Calculated properties

With evGW0@r²SCAN, we obtain for Al2 O4 Sn1 [Cmcm] a calculated direct gap Eg,dir of 3.333 eV. Calculations on Ba2 O5 Sc2 [P4/mmm] with DD-PBE0 yield a calculated direct gap Eg,dir of 3.442 eV. Calculations on As1 In1 O3 [Pnma] with HSE06 yield a calculated direct gap Eg,dir of 3.471 eV. Calculations on CdS (cadmium sulphide) [P6_3mc] (relaxed from P63mc) with GW (G0W0@PBE) yield a calculated direct gap Eg,dir of 1.907 eV. In the lab, CdS (sphalerite, F-43m) shows a band gap of 2.4 eV. Calculations on Sc3Al2Ga2N7 [R3m] with HSE06 yield a calculated direct gap Eg,dir of 3.155 eV. Calculations on LiCdI3 [C2/m] with HSE06+D3(BJ) yield a calculated direct gap Eg,dir of 3.556 eV. With HSE06, we obtain for Pb2SeTe [P-3m1] a calculated direct gap Eg,dir of 1.344 eV. Experiment gives PbSe0.5Te0.5 (alloy, Fm-3m) a band gap of 0.3 eV (300 K, optical gap). Calculations on O6 Sc1 Y3 [R3] (uniaxially strained by +1.6% along [0001], zero transverse strain) with WC yield a calculated direct gap Eg,dir of 4.634 eV. With sX-LDA, we obtain for C6H16B2Cl4N2 [P-1] a calculated direct gap Eg,dir of 6.955 eV. With SCAN+rVV10, we obtain for Ca4PSe2Cl [I4/mmm] a calculated direct gap Eg,dir of 1.862 eV. With DD-PBE0, we obtain for C6H8N8O8 [C2/m] (under 3 GPa pressure) a calculated direct gap Eg,dir of 2.685 eV. With PBEsol0, we obtain for C16H11IO [P1] a calculated direct gap Eg,dir of 3.689 eV.